Simulation summary

formula; space group; case; method; remark; calculated band gap [eV]; experimental value
δ-GaSe; P63mc; -; GW (G0W0 from r2SCAN); -; 2.1; GaSe (P63mc): band gap 3.5 eV (film, 1 layer, 77 K, scanning tunnelling spectroscopy)
cubic Cu5Lu; -; -; HSE06; -; 0.0; -
ClF4NO; No. 108; at 1 GPa; DD-PBE0; -; 5.1; -
GdPd2Si2; No. 139; -4.5% uniaxial strain along [001], other dimensions held; PBEsol; -; 0.0; -
Ag6CuNi3Ru6; No. 42; +6.75% shear strain between [001] and [100]; HSEsol; -; 0.0; -
Ni5V; No. 12; -; HSE06; -; 0.0; -
C2F6S2Se6Zn; No. 148; -; HSE06+D3(BJ); -; 0.5; -
rutile tin dioxide; No. 136; -3% biaxial strain in the (100) plane; B3LYP; -; 3.6; unstrained SnO2 (rutile, P42/mnm): band gap 3.5 eV
HfS2; P63/mmc; on the lattice of TiS2; HSE06+D3(BJ); -; 0.6; unstrained HfS2 (P-3m1): band gap 1.96 eV (indirect)
Ca2IrLa; No. 63; -; HSE03; -; 0.0; -
Pb2SSnTe2; No. 139; at 4.5 GPa; r2SCAN; -; 0.2; -
C20H14N2; No. 2; at 2 GPa; non-SCC DFTB+LJ (tight binding); -; 1.9; -
As2Ba4NPZn2; No. 6; -1.5% biaxial strain in the (001) plane, other dimensions held; evGW0@PBEsol; doubtful: the step to a band edge, which was taken from another method's bands, may not hold here; 1.0; -
GaI5Na4; No. 12; -; B3PW91; -; 4.3; -
Na2FeC5N6H4O3; No. 58; -1% biaxial strain in the (001) plane; PBEsol; -; 2.4; unstrained Na2FeC5N6H4O3 (Pnnm): optical gap 2.45 eV (single crystal, along a, 100 K, polarized absorption)
AlBSb2; R3m; -; HSE06; doubtful; 0.4; -
Al8Fe4Hf; No. 139; at 5 GPa; HSE06; -; 0.0; -
nitrogen (N); No. 71; at 6 GPa; r2SCAN+D3(BJ); -; 6.5; N2 (Pa-3): optical gap 8.5 eV (film, 6 K, VUV absorption)
O6Pb2ScTa; No. 127; -2% uniaxial strain along [100]; sX-LDA; -; 2.4; -
PdTa3; No. 65; -; LDA; -; 0.0; -
SrCaTiO4; Cmcm; on the lattice of SrCaGeO4; LDA; -; 2.0; -
ordered In0.125Ga0.875Se0.625S0.375; No. 156; -; HSE12s; -; 2.0; -
carbon ditelluride (CTe2); No. 60; -; HSE06+D3(BJ); -; 1.3; -
bismuth monoiodide (BiI); No. 216; -; r2SCAN; -; 0.0; BiI (C2/m): band gap 0.12 eV (at 316 K, by angle-resolved photoemission, on a single crystal)
Ga2Se4Te; No. 87; -; HSE06; -; 2.3; -
GeP2Pb; No. 122; -; HSE06; -; 0.3; -
CoGeSr2; No. 160; -1% uniaxial strain along [0001]; r2SCAN+rVV10; -; 0.0; -
C2H6Hg2O6S2; No. 15; at 3 GPa; HSEsol+SOC; -; 4.3; -
ordered Mg0.25Cd0.75S; No. 115; -; HSE06; -; 2.6; -
B2TiV; No. 38; -; WC; -; 0.0; -
ordered Zr0.25Ti0.75O2; No. 6; +1.2% uniaxial strain along [010]; DD-RSH-CAM; -; 5.2; -
rhombohedral LaNiO3; -; +3% biaxial strain in the (0001) plane, other dimensions held; r2SCAN; -; 0.0; unstrained LaNiO3 (R-3c): band gap 0 eV (a metal, no gap)